According to r2SCAN meta-GGA, PdVTi2 (#131) has a largest sphere-integrated spin magnetic moment of 1.34 Bohr magnetons.
At the r2SCAN meta-GGA level, CoCa2 (#139) shows a largest sphere-integrated spin magnetic moment of 1.63 Bohr magnetons.
According to r2SCAN meta-GGA, OsLiNa4O6 (#12) has a largest sphere-integrated spin magnetic moment of 0.40 Bohr magnetons.
At the r2SCAN meta-GGA level, AlPtU (#189) shows a largest sphere-integrated spin magnetic moment of 2.16 Bohr magnetons. As measured, AlPtU (P-62m) has an ordered moment of 1.16 μB (for U, 2 K, polarized neutron diffraction).